First-principles data

compound & symmetry & case & method & remark & result & expt. \\
\hline
rock-salt SiC & Fm$\bar{3}$m, cubic & - & vdW-DF-C09 & - & density of states within about 0.2 eV of the Fermi level 0.161 states/eV per atom; mean Fermi velocity 5.415 10⁵ m/s; energy relative to the R-3m structure -58.64 meV/atom & - \\
FeB & I4$_{1}$/amd, tetragonal & at the lattice parameters of MoB & GGA-PBE & - & density of states within about 0.2 eV of the Fermi level 0.608 states/eV per atom; spin polarisation near the Fermi level -39.67 %; largest spin moment on one atom 2.338 μB & unstrained FeB (Pnma): ordered moment = 1.1 μB (for Fe, 4 K, magnetisation) \\
NbN & Fm$\bar{3}$m, cubic & - & DFT-LDA & - & density of states within about 0.2 eV of the Fermi level 0.432 states/eV per atom; mean Fermi velocity 8.880 10⁵ m/s & - \\
Zn3Bi2 & Pn-3m & - & GGA-PBE & doubtful & density of states within about 0.2 eV of the Fermi level 0.284 states/eV per atom & - \\